Computed values

When a neutral Ca vacancy in CaFeOSe (space group Pnma) (32-atom cell) is calculated with DD-r2SCANH, the calculated maximum bandgap in the neighbourhood of the Fermi energy is 0.690 eV, the calculated highest occupied to lowest unoccupied eigenvalue gap is 0.690 eV, the total spin moment per cell is 0.000 μB and the highest spin moment of any atom is 3.667 μB. Measurements on CaFeOSe (Pnma) find an optical gap of 1.83 eV (taking the gap as indirect, at room temperature, by optical absorption, on a single crystal).
When the (100) surface of Ta5Cr (space group Cmmm) (9.2 Å film) is calculated with HISS+SOC (remark: doubtful: it includes the strain energy of another functional's geometry), the E_surf is 2.86 J/m2.
When a neutral vacant bismuth site (Va_Bi) in BiHInRb (space group R3m, No. 160) (32-atom cell, from the pure elements) is calculated with optB86b-vdW (remark: doubtful: it includes the strain energy of another functional's geometry), the formation enthalpy is 1.66 eV.
We ran PBEsol on the (100) surface of IrO2 (space group P42/mnm) (4.5 Å film) and found that its E_vac − E_F is 6.06 eV.
We ran PBEsol on lutetium at the lanthanum position (Lu_La) (8-fold site) in La2O5Si (space group P21/c, No. 14) (1 in 8) and found that its substitutional energy is 0.61 eV.
When a substitutional arsenic impurity (As_Co) in hcp Co (1 in 36) is calculated with r2SCAN+rVV10, the density of electronic states g(E) within roughly 0.4 eV on either side of the Fermi level is 0.809 states/eV per atom, the spin polarization P close to the Fermi level is -65.36 % and the highest spin moment of any atom is 1.857 μB.
We ran r²SCAN on NiS (space group P42/mmc, No. 131) and found that its unit-cell parameter a is 3.290 angstrom, its c lattice constant is 5.765 angstrom, its crystallographic density D_x is 4.830 g/cm^3, its average nearest-neighbor distance is 2.187 angstrom and its mean bond length at the Ni site for 4-fold coordination is 2.187 angstrom. In the lab, NiS (phase not stated) shows a density of 5.5 g/cm³ (298 K, hexagonal).
When neutral tellurium on the iridium site (Te_Ir) in IrLa4PdTe2 (space group P2/m, No. 10) (32-atom cell, from the pure elements) is calculated with HSE06 (remark: doubtful: it includes the strain energy of another functional's geometry), the formation enthalpy is -2.07 eV.
When a (110) slab of Co2MgNb (about 11 Å thick) is calculated with r²SCAN (remark: doubtful), the E_vac − E_F is 4.31 eV.
When lead at the indium position (Pb_In) in GaInSe2 (space group Pmn21, No. 31) (12.5% Pb) is calculated with PBEsol, the unit-cell parameter a is 3.981 angstrom, the unit cell dimension b is 4.385 angstrom, the c lattice constant is 10.77 angstrom, the ⟨d⟩ from the doped site to its 4 NNs is 2.846 angstrom and the ΔV/V (per-atom volumes) is -0.868 %.
When a (110)-oriented Al3Co2Ru surface (space group P4/mmm, No. 123) (8.2 Å film) is calculated with PBEsol, the average nearest-neighbor distance is 2.439 angstrom, the vertical distance between the film's topmost and bottommost nuclei is 6.242 angstrom and the shortest interatomic distance is 2.378 angstrom.
We ran r2SCAN-L on AlAs2Ga2N (space group P3m1, No. 156) (remark: doubtful: it includes the strain energy of another functional's geometry) and found that its enthalpy of formation is -0.27 eV per atom.
When the (010) surface of AgBi2Se3Cl (space group P21/m) (4.1 Å film) is calculated with r²SCAN (remark: doubtful: it includes the strain energy of another functional's geometry), the E_surf is 0.24 J/m2.
When Au4CuSn3 (space group P-6m2, No. 187) is calculated with r²SCAN, the unit-cell parameter a is 4.194 angstrom and the c lattice constant is 11.28 angstrom.
When a (010)-oriented AsGeW surface (space group C2/m, No. 12) (8.1 Å film) is calculated with PBEsol, the E_vac − E_F is 4.79 eV.
When lead at the antimony position (Pb_Sb) in AgBaSbSe3 (space group P21/m, No. 11) (1 in 4) is calculated with PBEsol+D3(BJ) (remark: doubtful: it includes the strain energy of another functional's geometry), the substitutional energy is 0.40 eV.
When InTiV (space group I4mm, No. 107) is calculated with r²SCAN, the density of electronic states g(E) within roughly 0.4 eV on either side of the Fermi level is 0.578 states/eV per atom, the spin polarization P close to the Fermi level is -34.09 %, the G_VRH is 72.08 GPa, the isotropic Young's modulus in the Voigt–Reuss–Hill (VRH) scheme is 177.8 GPa, the highest spin moment of any atom is 1.829 μB and the excess enthalpy over a mechanical mixture of I4/mmm V2In and I4/mmm Ti2In is -28.18 meV per atom.
We ran LDA on a neutral Ge vacancy (7-fold site) in Ru3Ge7 (space group Im-3m) (40-atom cell, Ge-rich) (remark: doubtful: it includes the strain energy of another functional's geometry) and found that its formation enthalpy is 2.63 eV.
We ran MVS on a two-dimensional (2D) nanosheet of CoMnSe2 (space group P-4m2, No. 115) (3 layers) and found that its calculated band gap is 0.00 eV.
When a (11-20)-oriented As2Cu2LaSr surface (space group P-3m1, No. 164) (6.2 Å film) is calculated with r2SCAN+SOC, the density of electronic states g(E) within roughly 0.2 eV on either side of the Fermi level is 0.444 states/eV per atom.
We ran PET-OMat-S (machine-learned potential) on a (100)-oriented FeGe2RuSr surface (space group I-4m2, No. 119) (6.1 Å film) and found that its E_surf is 1.23 J/m2.
When La4PPdSe2 (space group P2/m, No. 10) is calculated with HISS, the atomic volume is 28.2 Å³/atom.
We ran r2SCAN+D3(BJ)-ATM on a (100)-oriented AlHg2KS4 surface (space group I222, No. 23) (12.8 Å film) and found that its E_surf is 0.60 J/m2.
We ran GW (G0W0@r2SCAN) on a (001)-oriented Cl3K surface (space group P-1, No. 2) (22.8 Å film) and found that its calculated band gap is 5.79 eV.